crystal; symmetry; system; method; remark; result; observed
ZB gallium arsenide; -; -; LDA; without LO-TO splitting; ω_max(Γ) 274 cm^-1; highest zone-centre phonon 268.2 cm⁻¹ (far-infrared ellipsometry)
AgMnO4Rb3; C2/c; -; r²SCAN; -; largest local magnetic moment (spin contribution) 3.610 μ_B; -
delafossite CuNdO2; -; -; GGA-PBE; -; largest local magnetic moment (spin contribution) 2.844 μ_B; -
BrCs3I2; C2/m; -; PBE+D3(BJ); -; "hole effective mass mh* harmonically averaged over directions 1.190 m0; polycrystalline shear modulus in the Voigt-Reuss-Hill approximation 7.79 GPa; VRH Young's modulus 19.35 GPa"; -
K2O9W3; P-3m1; -0.5% axial strain in the [11-20] direction; GGA-PBEsol; -; mean transverse normal strain 0.137 %; -
Al3B5P8; P3m1; -; PBE+D3(BJ); -; heat of formation 0.03 eV per atom; -
In2AlN2As; P3m1; -; PBEsol+D3(BJ); -; heat of formation -0.14 eV per atom; -
cubic zirconium dioxide; -; external pressure of 2.5 GPa; WC; -; hole effective mass mh* harmonically averaged over directions 0.699 m0; -
ordered Ba0.5Sr0.5VO3; P-6m2; NSP calculation; r²SCAN; doubtful: it includes the strain energy of another functional's geometry; total energy referenced to the ferromagnetically initialised calculation -5.93 meV per V atom; -
NNa2NbO6; R32; external pressure of 5 GPa; GGA-PBEsol; -; relative change in volume ΔV/V0 -14.15 %; -
N5NbTi4; R-3m; -; GFN1-xTB (tight binding); -; B0 233 GPa; -
Al3Co4Fe; P4/mmm; P4/mmm chemical order, 33% hetero-pairs; EAM (force field); -; mean atomic volume 12.6 Å³ per atom; -
CuMgSe2; R3m; -2% axial strain in the [0001] direction; RPBE; -; mean atomic volume 25.5 Å³ per atom; -
O3-potassium chromium disulfide; -; NSP calculation; PBEsol+U; doubtful: it includes the strain energy of another functional's geometry; energy relative to the FM-initialized state 3751 meV per Cr atom; -
Al2CdTe4; I-4; external pressure of 4 GPa; PBE+D3(BJ); -; hole effective mass mh* harmonically averaged over directions 0.257 m0; -
CoMnNiPd; P4mm; -; r²SCAN; -; computed bandgap 0.00 eV; -